DFT results

1. ordered GaAs0.8Sb0.2 (R3m), -1.2% uniaxial deformation along [0001]: GGA-PBEsol mean atomic volume 24 A^3/atom
2. ordered ZrS1.5Se0.5 (P3m1): DFT-LDA mean atomic volume 22 A^3/atom
3. TaNbVC2 (R3m), +2.25% uniaxial deformation along [0001]: r²SCAN mean atomic volume 12 A^3/atom
4. Pb4SnS5 (I4/mmm): GGA-PBEsol mean atomic volume 25 A^3/atom
5. wurtzite CdTe (P63mc), +1% biaxial strain in the (0001) plane: DFT-LDA mean atomic volume 33 A^3/atom [expt.: unstrained CdTe (F-43m): volume 34.01 Å³/atom (diffraction)]
6. ordered Na2S0.5Se0.5 (P4/mmm), biaxial ε∥ = +1%, (001) plane: PET-MAD-S 1.6 (machine-learned potential) mean atomic volume 25 A^3/atom
7. ordered In0.5Ga0.5S0.5Se0.5 (P-6m2), biaxial ε∥ = -0.75%, (0001) plane: r²SCAN+D4 mean atomic volume 25 A^3/atom
8. LaCd2 (P6/mmm): GGA-PBEsol mean atomic volume 25 A^3/atom